DFT-PBEsol run on Ga₇As₆Sb in #119, +0.8% biaxial strain in the (001) plane (remark: doubtful: the gap is so narrow that the bands may be crossed or inverted) finished: calculated electronic band gap = 0.1 eV
HSE06@PBE run on PbSiC2 in P3m1, on the lattice of SnSiC2 finished: calculated electronic band gap = 1.0 eV
DFT-PBEsol run on MgCdHfGeO₆ in #146 finished: calculated electronic band gap = 3.0 eV
HSE06@PBE run on LiInO2 in I41/amd, +3.6% biaxial strain in the (100) plane finished: calculated electronic band gap = 3.1 eV; vs experiment: LiInO2 (I41/amd): optical gap 4.0 eV (from a Tauc plot, at an unstated temperature, by diffuse reflectance, on a powder)
DFT-PBEsol run on Ba2PbNb3O9 in P4/mmm, at 5 GPa finished: calculated electronic band gap = 0.0 eV
PBE0@PBE run on Mg₄Ga₂O₇ in #194 finished: calculated electronic band gap = 4.8 eV
DFT-r2SCAN run on YSc2InN4 in I4/mmm, +6.75% shear strain between [110] and [001] finished: calculated electronic band gap = 0.9 eV
DFT-PBEsol run on InAl₃Sb₂As₂ in #38 finished: calculated electronic band gap = 0.3 eV
DFT (LDA) run on cubic CsO₄Cl in #216, +1% uniaxial strain along [110] finished: calculated electronic band gap = 5.4 eV
WC run on ZrSi₅N₈ in #82, +0.8% uniaxial strain along [100] finished: calculated electronic band gap = 2.9 eV
DFT-PBE run on Cd₂SSe in #156 finished: calculated electronic band gap = 0.7 eV
PBE0@PBE run on Sn₂S₃Se in #156, +1.5% biaxial strain in the (11-20) plane finished: calculated electronic band gap = 1.9 eV
HSEsol run on KBiTi₂O₆ in #121 finished: calculated electronic band gap = 3.5 eV; vs experiment: K0.5Bi0.5TiO3 (alloy, P4mm): optical gap 3.01 eV (ceramic, direct-gap Tauc plot, UV-visible Tauc plot)
SCAN run on Si₃CSn₂ in #156, +4.5% biaxial strain in the (0001) plane, other dimensions held finished: calculated electronic band gap = 0.0 eV
DFT-HSE06 run on LaLuF6 in P2/m finished: calculated electronic band gap = 9.2 eV
PW91 run on YZn₅ in #191 finished: calculated electronic band gap = 0.0 eV